| formula | space group | system | observed | functional | remark | result |
|---|---|---|---|---|---|---|
| Ba₂O₅Zr₂ | P4/mmm, No. 123 | - | - | GGA-PBEsol | - | formation energy from the elements -3.09 eV atom⁻¹ |
| N₂TeTi₂ | P3̄m1, No. 164 | - | - | HSE | - | min. optical phonon freq. at Γ (imag. as negative) 64.75 cm^-1 |
| CrHfNaTe₄ | Cm, No. 8 | spin-unpolarized | - | r²SCAN | - | theoretical density 6.377 g cm⁻³; mean nearest-neighbour distance 2.803 Å |
| La₄Ni₃Ru | Pmm2, No. 25 | at the lattice parameters of La₄RuAu₃ | - | HSEsol | - | density of states N(E) averaged over approximately EF ± 0.2 eV 0.627 states/eV per atom |
| O₂SnV | R3̄m, No. 166 | - | - | MACE-MPA-0 (machine-learned potential) | - | min. optical phonon freq. at Γ (imag. as negative) 57.29 cm^-1 |
| Co₅Cu | P6̄m2, No. 187 | - | - | GAM | - | density of states N(E) averaged over approximately EF ± 0.2 eV 0.891 states/eV per atom; spin polarization near the Fermi level -70.48 %; highest spin magnetic moment among all atomic sites 1.748 Bohr magnetons |
| C₄HfSi₃ | P4̄3m, No. 215 | Imm2 ordering, 50% unlike pairs | - | GGA-PBEsol | - | one-third of the trace of the high-frequency dielectric tensor 10.12; strong-absorption onset (α = 10 μm⁻¹) 2.653 eV; power reflection coefficient at 589 nm 33.91 %; refractive index at a wavelength of 589 nm 3.789; extinction coefficient k at 589 nm 0.013; refractive index at a wavelength of 193 nm 2.259 |
| BiInPb | Cm, No. 8 | - | - | PET-OMAD-S (machine-learned potential) | - | min. optical phonon freq. at Γ (imag. as negative) 14.82 cm^-1 |
| potassium oxide | P4₂/mnm, No. 136 | - | - | GW (G₀W₀@r2SCAN) | - | computed min. direct gap 1.919 eV |
| C₄Cr₄Mo₂NbZr | I4mm, No. 107 | P = 7.5 GPa | - | HISS | - | computed energy band gap 0.00 eV |
| B₄Nb₃Ta | Pm3̄m, No. 221 | +0.8% strain applied along the [110] axis | - | SG4 | - | V/N 12.0 Å³/atom |
| Fe13CoIr2 | P4/mmm | - | - | GGA-PBEsol | - | bulk elastic modulus 204 GPa |
| KGaSe2 | I-42d | on the lattice of KInSe2 | - | MS2 | - | hole effective mass (harmonic mean over directions) 0.776 mₑ |
| Ca₄ClSbSe₂ | I4/mmm, No. 139 | at the lattice parameters of Ca₄AsSe₂Cl | - | r²SCAN | - | bulk elastic modulus 55 GPa |
| Ca₃CePd₄ | P4/mmm, No. 123 | - | - | PBEsol+SOC | - | computed energy band gap 0.00 eV |
| AgCu₂Sb | P4/mmm, No. 123 | - | - | DFT-LDA | - | V/N 15.3 Å³/atom |
| SrCuPb | P63/mmc | - | - | HSEsol | doubtful: it relaxed to a cell whose proportions differ from the given one's by over 8% | density of states N(E) averaged over approximately EF ± 0.2 eV 0.765 states/eV per atom |
| MgSn2HgTe4 | P2/m | - | - | PET-MAD-S 1.6 (machine-learned potential) | - | V/N 30.0 Å³/atom |
| Ba₃Bi₄Cu₂Mg₂ | P3̄m1, No. 164 | - | - | HSE | - | conduction-band effective mass 0.04 mₑ |
| Al₆CrHf | P4/mmm, No. 123 | - | - | MACE-MPA-0 (machine-learned potential) | - | formation energy from the elements -0.25 eV atom⁻¹ |
| AlLaO₆ScY | R3, No. 146 | ε_biax = +1.6% in the (0001) plane | - | GGA-PBEsol | - | ε(0) 25.7 |
| GaMg₇ | P6̄m2, No. 187 | - | - | HSE | - | formation energy from the elements -0.03 eV atom⁻¹ |
| C₆H₁₈B₃Cl₆N₃Ge₃ | R3c, No. 161 | at the lattice parameters of C₆H₁₈B₃Cl₆N₃Si₃ | - | DD-RSH-CAM | - | computed energy band gap 8.21 eV |
| MgSbSe₃ | R3̄, No. 148 | - | - | HSE06+D3(BJ) | doubtful: it includes the strain energy of another functional's geometry | formation energy from the elements -0.58 eV atom⁻¹ |
| Hf₂O₈VZr | Pmm2, No. 25 | - | - | MACE-MPA-0 (machine-learned potential) | - | G_VRH 22.84 GPa; VRH-averaged elastic modulus E 64.19 GPa; Hill-averaged Poisson ratio 0.405; longitudinal sound speed in the polycrystalline material 5.771 km/s; S-wave velocity of the polycrystalline material 2.304 km/s; Debye temperature derived from elastic moduli 285.5 K |
| AgNi₃SbSn₂ | Cm, No. 8 | P = 16 GPa | - | SevenNet-l3i5 (machine-learned potential) | - | V/N 15.7 Å³/atom |
| tetragonal AuBr₃Cs perovskite | - | - | - | r²SCAN | - | hole effective mass (harmonic mean over directions) 0.193 mₑ |
| CoFePt | P6₃/mmc, No. 194 | - | - | GGA-PBEsol | - | V/N 12.5 Å³/atom |
| TaWCo9Cu | R3m | - | - | MS0 | doubtful: it includes the strain energy of another functional's geometry | formation energy from the elements -0.08 eV atom⁻¹ |
| HfTiZr2O2 | P1 | at 4.5 GPa | - | GGA-PBEsol | - | density of states N(E) averaged over approximately EF ± 0.4 eV 0.398 states/eV per atom |
| Co₃Fe₃Pt₄ | P3m1, No. 156 | - | - | PBEsol+DMFT | - | computed energy band gap 0.00 eV |
| CoF₄Li | Cmmm, No. 65 | - | CoF4Li (P21/c): ordered moment 3.62 μB (for Co, at 2 K, by neutron diffraction, on a powder) | HSE | not the ground state | highest spin magnetic moment among all atomic sites 3.303 Bohr magnetons |